Calculated properties

Cd₅ZnS₄Se₂ [P3m1], neutral antisite Zn on the Se sublattice (site 1 of 2), 36-atom host supercell | HSE06 | computed widest gap near the Fermi level 1.104 eV | computed gap between filled and empty levels 1.104 eV
ZrIn₇S₈ [P1], middle one of the dopant pairs | r2SCAN-L | computed widest gap near the Fermi level 0.427 eV | computed gap between filled and empty levels 0.000 eV
zircon-type YVO₄, substitutional Sn on the vanadium site, 1 out of 6 | LDA+U | computed widest gap near the Fermi level 3.058 eV | computed gap between filled and empty levels 0.000 eV [experiment: undoped YVO4 (zircon, I41/amd): band gap = 3.8 eV (single crystal, optical absorption and reflectance)]
Mg₄CdTe₅ [R3m], neutral Te monovacancy (site 2 of 5), 30-atom host supercell | LMBJ | computed widest gap near the Fermi level 1.880 eV | computed gap between filled and empty levels 1.880 eV
In4GaAs4Sb [Imm2] | PBE0 | computed widest gap near the Fermi level 0.642 eV | computed gap between filled and empty levels 0.642 eV
Na₃LiI₄ [Cmmm], substitutional Pb on the Na site (site 2 of 2), 1 out of 12 | PBEsol | computed widest gap near the Fermi level 2.921 eV | computed gap between filled and empty levels 0.375 eV
CdZn₂STe₂ [I4̄m2], neutral antisite Cd on the Zn sublattice, 30-atom host supercell | evGW@r2SCAN | computed widest gap near the Fermi level 1.840 eV | computed gap between filled and empty levels 1.840 eV
Zn₄Se₃Te [Amm2], neutral antisite Te on the Se sublattice (site 1 of 2), 32-atom host supercell | DD-RSH-CAM | computed widest gap near the Fermi level 2.255 eV | computed gap between filled and empty levels 2.255 eV
InAsS₃, nanosheet | HSEsol | computed widest gap near the Fermi level 1.605 eV | computed gap between filled and empty levels 1.605 eV
TiO₂-II, substitutional La on the Ti site, 1 out of 8 | HSE06 | computed widest gap near the Fermi level 2.036 eV | computed gap between filled and empty levels 1.329 eV | net spin moment of the cell 1 μB | largest spin moment on one atom 0.459 μB [experiment: TiO2 (Pbcn): band gap = 3.18 eV (powder, nanostructure, valence-loss EELS and UV-VIS diffuse reflectance)]
Pb₂Sn₈Se₅Te₅ [P1], neutral antisite Se on the Te sublattice (site 1 of 5), 40-atom host supercell | CAM-B3LYP (remark: doubtful: the k-points may have missed a band edge, or a crossing of bands) | computed widest gap near the Fermi level 3.293 eV | computed gap between filled and empty levels 3.293 eV
CuGa2AsS2 [I-4m2] | HSE06 (remark: doubtful) | computed widest gap near the Fermi level 1.195 eV
Li₃HTeO₄ [P2₁/m], neutral Te monovacancy, 36-atom host supercell | GW (G0W0 from r2SCAN) | computed widest gap near the Fermi level 4.503 eV | computed gap between filled and empty levels 4.503 eV
Cu2In2S3Te [C2] | evGW0@r2SCAN | computed widest gap near the Fermi level 0.287 eV | computed gap between filled and empty levels 0.287 eV
NiS6F2 [C2/m] | r2SCAN+rVV10 (remark: not the ground state) | computed widest gap near the Fermi level 1.139 eV | computed gap between filled and empty levels 1.139 eV
GaAlNP [Pmc2₁], substitutional C on the N site, 1 out of 8 | HSE06 | computed widest gap near the Fermi level 0.772 eV | computed gap between filled and empty levels 0.000 eV
K2PbSn2Se4 [C2/m], Ge substituting for Sn, 1 in 12 | GW (G0W0 from r2SCAN) | computed widest gap near the Fermi level 1.275 eV | computed gap between filled and empty levels 1.275 eV
In₂AlAs₃ [C2], substitutional Hg on the In site (site 3 of 3), x_Hg = 25% | HSE06 | computed widest gap near the Fermi level 0.659 eV | computed gap between filled and empty levels 0.000 eV
K2MoO2S2 [C2/c], Sb substituting for S, 1 in 8 | PBEsol (remark: doubtful) | computed widest gap near the Fermi level 0.616 eV | computed gap between filled and empty levels 0.000 eV
SrTlSCl [R3m], substitutional N on the S site, 1 out of 7 | rVV10 | computed widest gap near the Fermi level 1.688 eV | computed gap between filled and empty levels 0.421 eV
CdZn5SeTe5 [P3m1], neutral F interstitial, 36-atom cell | HSE06 | computed widest gap near the Fermi level 2.136 eV | computed gap between filled and empty levels 0.000 eV
PdPS [Pbcn] | LDA | computed widest gap near the Fermi level 0.803 eV | computed gap between filled and empty levels 0.803 eV [experiment: optical gap = 1.38 eV (single crystal, 298 K, optical transmission)]
K₃MoO₃F₃ [R3], substitutional Ta on the Mo site, x_Ta = 14.3% | HSE06 | computed widest gap near the Fermi level 3.607 eV | computed gap between filled and empty levels 1.602 eV | net spin moment of the cell 1 μB | largest spin moment on one atom 0.350 μB
Cd2BiAsO6 [Cmc21], neutral H interstitial, 40-atom cell | HSE06 | computed widest gap near the Fermi level 3.511 eV | computed gap between filled and empty levels 0.000 eV